Simulation summary

We ran HSE06 hybrid DFT on PbHg₂S₃ [Cc] (remark: doubtful: it relaxed to a cell whose proportions differ from the given one's by over 8%) and found that its theoretical energy gap is 2.00 eV. We ran BEEF-vdW on TiFe2Pb [Fm-3m] and found that its compression modulus is 164 GPa. When W₃Se₂Te₄ [P3m1] is calculated with r2SCAN meta-GGA, the theoretical energy gap is 0.42 eV. When K₄CdN₂ [R3̄m] is calculated with PET-OMAD-S (machine-learned potential), the mean atomic volume is 24.6 Å³/atom. We ran mBJ on PbSiO₃ [Pm3̄m] and found that its theoretical smallest valence-to-conduction band gap at the same k-point is 4.326 eV. When AlB₃P₂As₂ [P3m1] is calculated with DFT-LDA, the formation enthalpy is -0.11 eV per atom. We ran r2SCAN meta-GGA on Ga₂AlInP₄ [Cm] and found that its theoretical energy gap is 0.83 eV. When K₂SeO₄ [I4/mmm] is calculated with HSE06 hybrid DFT, the mean atomic volume is 13.5 Å³/atom. As measured, K2SeO4 (Pnma) has a volume of 17.19 Å³/atom (diffraction). We ran rigid-ion Morse (force field) on Li2O [Pnma] (-0.5% uniaxial strain along [010]) and found that its mean atomic volume is 7.7 Å³/atom. In the lab, unstrained Li2O (Fm-3m) shows a volume of 8.26 Å³/atom (diffraction). When ordered Sr₀.₅Ca₀.₅Ge [Amm2] is calculated with HSE06 hybrid DFT, the theoretical energy gap is 0.00 eV. When MgSiP₂ [Cm] is calculated with r2SCAN meta-GGA, the theoretical smallest valence-to-conduction band gap at the same k-point is 0.570 eV. When MgSiP2 (chalcopyrite, I-42d) is measured, the band gap is 2.03 eV (298 K, pseudodirect, E perpendicular to c, photoconductivity). When TaRhCo₄ [F4̄3m] is calculated with GGA-PBEsol, the compression modulus is 248 GPa. When B1 CaO is calculated with MACE-MPA-0 (machine-learned potential), the mean atomic volume is 14.1 Å³/atom. Measurements on it find a volume of 13.92 Å³/atom (300 K, diffraction). We ran r2SCAN meta-GGA on CoNi₃Ga₄Ge₄ [I4̄2m] (under uniaxial strain of -2.4% in the [110] direction) (remark: without LO-TO splitting) and found that its top zone-centre optical mode is 272 cm-1. When CoPtBr6 [R-3] is calculated with GGA-PBEsol, the C44 is 29.18 GPa, the largest local spin magnetic moment μ_spin is 2.177 μB, the Poisson's ratio (Hill) is 0.244, the polycrystalline longitudinal elastic wave velocity vl is 3.212 km s⁻¹, the transverse sound velocity vt of the polycrystalline aggregate is 1.869 km s⁻¹ and the Debye temperature ΘD from the average sound velocity is 215.2 K. When HfZrSnS6 [P312] is calculated with TASK, the me* is 0.54 m_0. When K₂ScCl₅ [P4/mmm] is calculated with SCAN+rVV10 (remark: doubtful), the me* is 2.54 m_0. We ran r2SCAN+D3(BJ)-ATM on KN₃ [R3̄m] (shear strain of +4.5% between the [11̄00] and [112̄0] directions) (remark: without LO-TO splitting) and found that its top zone-centre optical mode is 2152 cm-1. In the lab, unstrained KN3 (I4/mcm) shows a highest zone-centre phonon of 2002 cm⁻¹ (infrared). When MnAlGe [I4mm] is calculated with HISS, the theoretical energy gap is 2.30 eV. As measured, MnAlGe (P4/nmm) has a band gap of 0 eV (metallic, no gap). We ran LDA+SOC on NbTiMo₂Si₄ [Pm] and found that its theoretical energy gap is 0.00 eV. When ordered MnSb₀.₂As₀.₈ [Immm] is calculated with DFT-LDA, the total magnetic moment per atom is 1.93 Bohr magnetons per atom. When Ga3AlN4 [R3m] (-0.8% uniaxial strain along [11-20]) is calculated with PET-OMat-S (machine-learned potential) (remark: without LO-TO splitting), the top zone-centre optical mode is 755 cm-1. We ran WC on FeAu₅ [Cmmm] and found that its total magnetic moment per atom is 0.53 Bohr magnetons per atom. When RaPdF₆ [R3̄m] is calculated with r2SCAN meta-GGA, the mean atomic volume is 15.3 Å³/atom. We ran PET-MAD-S 1.6 (machine-learned potential) on BaCa₂PBi [P4mm] and found that its C44 is 10.98 GPa, its Poisson's ratio (Hill) is 0.269, its polycrystalline longitudinal elastic wave velocity vl is 3.472 km s⁻¹, its transverse sound velocity vt of the polycrystalline aggregate is 1.953 km s⁻¹ and its Debye temperature ΘD from the average sound velocity is 191.2 K. We ran CAM-B3LYP on PtZnF₄ [I4̄] (constrained to the PdZnF₄ lattice) (remark: doubtful: it relaxed to a cell whose proportions differ from the given one's by over 8%) and found that its theoretical smallest valence-to-conduction band gap at the same k-point is 7.383 eV. We ran r2SCAN meta-GGA on AuCu₂SiS₄ [I4̄2m] and found that its formation enthalpy is -0.43 eV per atom. We ran GGA-PBEsol on Cd3ZnSTe3 [R3m] (remark: doubtful: the gap is so narrow that the bands may be inverted) and found that its me* is 0.06 m_0. We ran PBEsol+SOC on ZrVAs₂ [P6₃mc] (remark: not the ground state) and found that its density of states within about 0.2 eV of the Fermi energy is 0.993 states/eV per atom, its largest local spin magnetic moment μ_spin is 1.524 μB and its largest magnitude of the atomic orbital moment μL is 0.060 μB. When CuBS₂ [I4̄2d] (+3% equibiaxial strain in (110)) is calculated with r2SCAN meta-GGA, the a is 5.026 Å, the unit-cell parameter c is 9.314 Å, the density ρ is 3.914 g cm⁻³, the average nearest-neighbor distance ⟨dNN⟩ is 2.038 Å, the shortest B–X distance (X in the first shell) is 1.961 Å and the maximum first-shell B–neighbour separation r_max is 1.994 Å. As measured, unstrained CuBS2 (I-42d) has a = 5.044, c = 8.947 Å (powder X-ray diffraction). We ran r2SCAN meta-GGA on HfZr3Ta2N6 [C2] and found that its Hf–neighbour distance averaged over the 6 closest atoms is 2.220 Å and its Zr–neighbour distance averaged over the 6 closest atoms is 2.276 Å. When C15 ZrCo₂ [Fd3̄m] (under uniaxial strain of +0.8% in the [001] direction) is calculated with GGA-PBEsol, the product of resistivity and electron mean free path along the c direction is 8.241 10⁻¹⁶ Ω m², the E_strain is 0.587 meV/atom and the stress along the uniaxial loading direction (positive for tension) is 1.731 GPa.